| Compound | Space group | System | lab value | Theory | Remark | Result |
|---|---|---|---|---|---|---|
| PbCdSeTe | R3m, No. 160 | under 3 GPa | - | WC | - | theoretical electronic band gap 0.00 eV |
| C40 CrSi2 | - | - | volume = 12.02 Å³/atom (diffraction) | DFT (PBEsol) | - | volume per atom 11.6 A^3/atom |
| TiHf3Se4Te4 | P3m1, No. 156 | - | - | PBE+D3(BJ) | - | average DOS within approximately ±0.4 eV of the Fermi level 0.290 states/eV per atom |
| In2AlSb3 | I-4m2 | - | - | DFT (PBE) | - | theoretical electronic band gap 0.24 eV |
| Ba2AgAuBi2 | P-6m2, No. 187 | - | - | DFT (LDA) | - | volume per atom 30.7 A^3/atom |
| HfMoTi2O8 | Cmmm, No. 65 | - | - | SevenNet-l3i5 (machine-learned potential) | without LO-TO splitting | highest phonon wavenumber at q = 0 (without LO–TO splitting) 745 cm^-1 |
| PdCdIn8 | C222, No. 21 | - | - | DFT (PBEsol) | - | density 7.700 g/cm³; average nearest-neighbor distance 2.771 Å; unit-cell parameter a 6.749 Å; lattice constant b 11.25 Å; c 6.462 Å; average distance from the Pd site to its 8 nearest neighbors 2.755 Å |
| MgHf2O5 | Cmcm, No. 63 | under 2.5 GPa | - | DFT (PBEsol) | - | longest center-to-vertex distance in the O coordination polyhedron 2.242 Å; volumetric strain -1.506 % |
| NiGe | Pm-3m, No. 221 | - | NiGe (Pnma): volume = 13.40 Å³/atom (diffraction) | TPSS | - | volume per atom 12.7 A^3/atom |
| HfWO4 | Pc, No. 7 | biaxially strained by -2.25% in the (100) plane, cell otherwise fixed | - | DFT (PBE) | - | average nearest-neighbor distance 1.979 Å; shortest Hf–neighbor distance in the first coordination shell 2.017 Å; longest center-to-vertex distance in the Hf coordination polyhedron 2.524 Å |
| ordered Mg0.5Cd0.5Te | P-4m2, No. 115 | uniaxial [001] strain of +2.4%, laterally clamped | - | GLLB-SC | - | theoretical direct band gap 2.597 eV |
| ScP | Fm-3m, No. 225 | - | density = 3.365 g/cm³ (NaCl type, powder, x-ray density), a = 5.312 Å (NaCl type) | DFT (LDA) | - | density 3.570 g/cm³; average nearest-neighbor distance 2.604 Å; unit-cell parameter a 5.208 Å; average distance from the P site to its 6 nearest neighbors 2.604 Å |
| Sr2TiSnO6 | Pmm2 | - | - | revTPSS | doubtful: it includes the strain energy of another functional's geometry | heat of formation -2.74 eV per atom |
| CsMgF3 | Pm-3m | - | - | GW (G₀W₀@LDA) | - | theoretical direct band gap 10.41 eV |
| MoCl3 | - | two-dimensional crystal, in-plane ε_xx = ε_yy = +2.4% | - | DFT (PBEsol) | - | total magnetic moment per atom 0.25 μ_B/atom |
| ordered Ge0.75Si0.25 | P-4m2, No. 115 | -1% uniaxial strain parallel to [001] | - | Tersoff (force field) | - | total energy per atom referenced to zero strain 0.766 meV atom⁻¹; σ_uniaxial (tensile > 0) -1.115 GPa |
| RbNaPb2Cl6 | P4/mmm | - | - | r²SCAN+rVV10 | - | theoretical electronic band gap 1.98 eV |
| HgNiO2 | R-3m | - | - | DFT (PBEsol) | - | volume per atom 12.3 A^3/atom |
| Ga3P2As | Imm2, No. 44 | with the lattice vectors of In3P2As | - | DFT (r2SCAN) | - | average nearest-neighbor distance 2.560 Å; average distance from the Ga site to its 4 nearest neighbors 2.586 Å |
| Ba2Sn3 | Immm, No. 71 | (010) biaxial strain, ε = +1.6% | - | DFT (r2SCAN) | - | theoretical electronic band gap 0.00 eV |
| cuprite (Cu2O) | - | (111) biaxial strain, ε = -1.2% | unstrained Cu2O (cubic, Pn-3m): density = 6 g/cm³ (298 K); unstrained Cu2O (cuprite, Pn-3m): a = 4.27 Å | DFT (PBEsol) | - | unit-cell parameter a 4.248 Å; density 6.205 g/cm³; average nearest-neighbor distance 1.840 Å; shortest O–neighbor distance in the first coordination shell 1.839 Å; longest center-to-vertex distance in the O coordination polyhedron 1.841 Å; lattice strain perpendicular to the (111) planes 2.298 % |
| CuGaOTe | P3m1, No. 156 | under 3 GPa | - | DFT (PBE) | - | average DOS within approximately ±0.2 eV of the Fermi level 0.473 states/eV per atom; average Fermi velocity 4.550 10⁵ m/s |
| Ba2FeVO6 | Pmm2 | -4.5% biaxial strain in the (100) plane | - | DFT (PBE) | - | total magnetic moment per atom 0.35 μ_B/atom |
| Co3NiSi8 | R-3m | -3% uniaxial strain along [1-100] | - | DFT (PBE) | - | theoretical electronic band gap 0.00 eV |
| Zr3Si3N8 | R3, No. 146 | (0001) biaxial strain, ε = -3% | - | TPSS | - | orientationally averaged effective hole mass (harmonic average) 1.666 mₑ |
| TiRuIrAl | P4mm, No. 99 | (110) biaxial strain, ε = +3.6% | - | DFT (PBEsol) | - | total energy per atom referenced to zero strain 45.09 meV atom⁻¹; average of the two in-plane principal stresses (tension taken as positive) 13.69 GPa |
| AuZn2Sn2 | Ccc2, No. 37 | - | - | DFT (PBE) | - | volume per atom 22.1 A^3/atom |
| Mg2Cd3S4Te | I-4m2, No. 119 | - | - | DFT (PBEsol) | - | lowest zone-centre optic mode frequency (negative when imaginary) 33.28 cm^-1 |
| TiCoGa5 | P4/mmm, No. 123 | uniaxial [001] strain of +2%, laterally clamped | - | DFT (PBEsol) | - | average DOS within approximately ±0.2 eV of the Fermi level 0.421 states/eV per atom |
| WCo7 | Pmm2, No. 25 | with the lattice vectors of FeCo7 | - | DFT (PBE) | - | total magnetic moment per atom 1.02 μ_B/atom |
| In3GaBi4 | P-43m | - | - | DFT (PBE) | doubtful: it includes the strain energy of another functional's geometry | heat of formation 0.02 eV per atom |
| SnO | - | sheet, +4% uniaxial strain in its plane, at right angles to a shortest lattice vector | - | DFT (PBEsol) | doubtful | lattice constant b 3.921 Å |